Simulation summary

At the SevenNet-0 (machine-learned potential) level, hexagonal ordered In0.5Al0.5Sb (space group P63mc) shows an energy of formation of -0.05 eV/atom.
At the r2SCAN meta-GGA level, InGaAs2 (space group P3m1) (1 + 1 superlattice) shows an elastic Debye temperature of 282.7 K.
According to HSE06 hybrid DFT, tetragonal ordered Al0.5Ga0.5Te (space group P4/mmm) (3 + 3 superlattice) (remark: doubtful: it includes the strain energy of another functional's geometry) has an energy of formation of -0.26 eV/atom.
At the HSE06 hybrid DFT level, monoclinic ZrSnS2Te2 (space group Cc) shows a calculated band gap of 0.00 eV.
At the r2SCAN meta-GGA level, orthorhombic VZnAlGa (space group Pmm2) (2 + 2 superlattice) shows an energy of formation of -0.18 eV/atom.
At the PET-OMat-S (machine-learned potential) level, orthorhombic V10PtRh (space group Pmmm) (1 + 1 superlattice) shows a bulk modulus of 199 GPa.
At the GFN1-xTB (tight binding) level, orthorhombic TiSeS (space group Imma) (1 + 1 superlattice) (remark: doubtful: it relaxed to a cell whose proportions differ from the given one's by over 8%) shows a calculated band gap of 0.00 eV.
At the DFT (PBEsol) level, hexagonal KBaSb (space group P63/mmc) shows a shear modulus (Hill average) of 14.36 GPa, a Young's modulus (Hill average) of 36.14 GPa, an elastic constant C11 of 45.55 GPa, an elastic constant C12 of 25.12 GPa, an elastic constant C13 of 9.18 GPa and an elastic constant C33 of 47.82 GPa.
At the HSE06 hybrid DFT level, trigonal ordered RbZnAs0.5P0.5 (space group P-3m1) (2 + 2 superlattice) shows a mean electron mass of 0.13 m_e.
According to Stillinger-Weber (force field), tetragonal ordered ZnS0.25Se0.25Te0.5 (space group I-4) has a volume of 24.9 Å³/atom.
According to HSE06 hybrid DFT, Ta2Nb2C3 (space group R3m) (4 + 4 superlattice) has an energy of formation of -0.76 eV/atom.
According to HSE06 hybrid DFT, orthorhombic V2IrRh (space group Cmmm) (2 + 2 superlattice) has a volume of 13.3 Å³/atom.
According to r2SCAN meta-GGA, tetragonal CdPbAs2 (space group I-42d) has a calculated band gap of 0.00 eV.
According to r2SCAN meta-GGA, orthorhombic Ba2AgIrS4 (space group Amm2) (2 + 2 superlattice) has a mean distance from Ag to its 4 nearest neighbours of 2.556 Å.
According to r2SCAN meta-GGA, orthorhombic NbVReMoB4 (space group Amm2) (2 + 2 superlattice) has an energy of formation of -0.63 eV/atom.
At the HSE06 hybrid DFT level, monoclinic Mg2Hg4S4TeSe (space group Cm) shows a mean distance from Hg to its 4 nearest neighbours of 2.622 Å.
At the SCAN level, rhombohedral Zr4CuZnGa2 (space group R-3m) shows a density of states within about 0.4 eV of the Fermi level of 0.632 states/eV per atom.
Measurements on IrGe (Pnma) find a Debye temperature of 160 K (polycrystal, calorimetric, T^3 term of normal-state low-temperature heat capacity). At the PET-OMat-S (machine-learned potential) level, IrGe (space group P63/mmc) shows an elastic constant C44 of 107.5 GPa, a highest zone-centre vibration of the computed cell of 208.4 cm⁻¹, a Poisson's ratio (Hill average) of 0.345, a longitudinal speed of sound in a polycrystal of 4.500 km/s, a transverse speed of sound in a polycrystal of 2.189 km/s and an elastic Debye temperature of 286.8 K.
According to HSE06 hybrid DFT, tetragonal ordered Mg0.5Zn0.5S0.25Se0.75 (space group P-421m) (2 + 2 superlattice) has a calculated band gap of 3.06 eV.
At the MACE-MPA-0 (machine-learned potential) level, trigonal GdLuO3 (space group P-3m1) (2 + 2 superlattice) shows a shear modulus (Hill average) of 40.42 GPa, a Young's modulus (Hill average) of 111.6 GPa, an elastic constant C11 of 255.6 GPa, an elastic constant C12 of 155.3 GPa, an elastic constant C13 of 103.2 GPa and an elastic constant C33 of 195.9 GPa.
At the PET-OMAD-S (machine-learned potential) level, HfNbCS (space group P-6m2) shows a shear modulus (Hill average) of 112.2 GPa, a Young's modulus (Hill average) of 278.9 GPa, an elastic constant C11 of 303.0 GPa, an elastic constant C12 of 102.7 GPa, an elastic constant C13 of 128.5 GPa and an elastic constant C33 of 308.5 GPa.
When GaN (P63mc) is measured, the volume is 11.52 Å³/atom (diffraction). According to r2SCAN meta-GGA, zinc-blende GaN (space group F-43m) has a volume of 11.4 Å³/atom.
At the r2SCAN meta-GGA level, tetragonal MoPd3 (space group I4/mmm) shows a calculated band gap of 0.00 eV.
When TiO (phase not stated) is measured, the formation enthalpy is -520 kJ/mol, or -2.69 eV/atom. At the DFT-LDA level, epsilon-TiO (remark: doubtful: it includes the strain energy of another functional's geometry) shows an energy of formation of -3.17 eV/atom.
At the TASK level, Sr2CdNBi (space group P4/mmm) shows a density of states within about 0.4 eV of the Fermi level of 0.118 states/eV per atom.
At the SevenNet-0 (machine-learned potential) level, cubic Cr3Sn (space group Pm-3n) shows a shear modulus (Hill average) of 42.66 GPa, a Young's modulus (Hill average) of 120.3 GPa, an elastic constant C11 of 297.1 GPa, an elastic constant C12 of 186.7 GPa, an elastic constant C44 of 35.88 GPa and a highest zone-centre vibration of the computed cell of 289.1 cm⁻¹.
According to r2SCAN meta-GGA, InSnCu2 (space group P-6m2) (1 + 1 superlattice) has an energy of formation of -0.01 eV/atom.
According to r2SCAN meta-GGA, cubic Nb6GaPt (space group Pm-3) has a volume of 17.2 Å³/atom.
At the r2SCAN+D3(BJ) level, a sheet of GaTeSiAs (two layers, parallel, Te over Te) (remark: doubtful) shows an ionization energy of 5.51 eV.
At the MS-B86bl level, monoclinic VAg2 (space group C2/m) shows a density of states within about 0.4 eV of the Fermi level of 0.632 states/eV per atom.
According to HSE06 hybrid DFT, tetragonal ordered Sn0.5Si0.5O2 (space group I-4m2) has a volume of 11.0 Å³/atom.
At the PBEsol+DMFT level, A15 Nb3Sn shows a largest lasting moment of a d shell in the paramagnet of 0.176 μB, a largest instantaneous moment of a d shell of 1.745 μB and a mass enhancement of the quasiparticles of 1.133.